Compound & Space group & System & Method & Remark & Theoretical band gap E$_g$ [eV] & experimental value \\
\hline
HfC & P63mc & (10-10) surface, 9.8 Å film & GGA-PBEsol & doubtful: the gap is so narrow that the bands may be crossed or inverted & 0.1 & - \\
antifluorite Li2S & Fm-3m & (111) surface, 16.4 Å film & HSE06@PBE & - & 4.4 & - \\
SnSi$_2$Ge$_3$N$_8$ & Pm, monoclinic & - & HSE06@PBE & - & 3.7 & - \\
r-boron nitride & R3m, rhombohedral & ultrathin sheet, 2 layers thick & HSE06@PBE & - & 5.7 & BN (R3m): optical gap = 6.15 eV (film, 1 layer, 4 K, deep-UV reflectance contrast) \\
B-tantalum pentoxide (001) surface & C2/c, monoclinic & d$_{slab}$ = 13.4 Å & HSEsol & - & 4.2 & bulk Ta2O5 (phase not stated): band gap = 3.9 eV \\
SnGe & P21/m & - & GGA-PBE & - & 0.0 & - \\
ZrPtSi (010) surface & Pnma, orthorhombic & d$_{slab}$ = 5.9 Å & SCAN & - & 0.0 & - \\
SiO$_2$ (silica) & I4$_1$/amd, tetragonal & - & HSE06@PBE & - & 8.4 & SiO2 (phase not stated): band gap = 9.0 eV (indirect) \\
Ga$_2$AsSb (11$\bar{2}$0) surface & P3m1, trigonal & d$_{slab}$ = 10.6 Å & HSE & - & 1.3 & bulk GaAs0.5Sb0.5 (alloy, F-43m): band gap = 0.81 eV \\
hcp silver (0001) surface & P6$_3$/mmc, hexagonal & d$_{slab}$ = 9.4 Å & RPBE & - & 0.0 & bulk Ag (Fm-3m): band gap = 0 eV (a metal, no gap) \\
GaAlSb2 & P3m1 & (11-20) surface, 8.7 Å film & r²SCAN & - & 1.2 & - \\
Al$_4$In$_4$Te$_2$Se$_3$S$_3$ & P3m1, trigonal & - & HSE06@PBE & - & 0.7 & - \\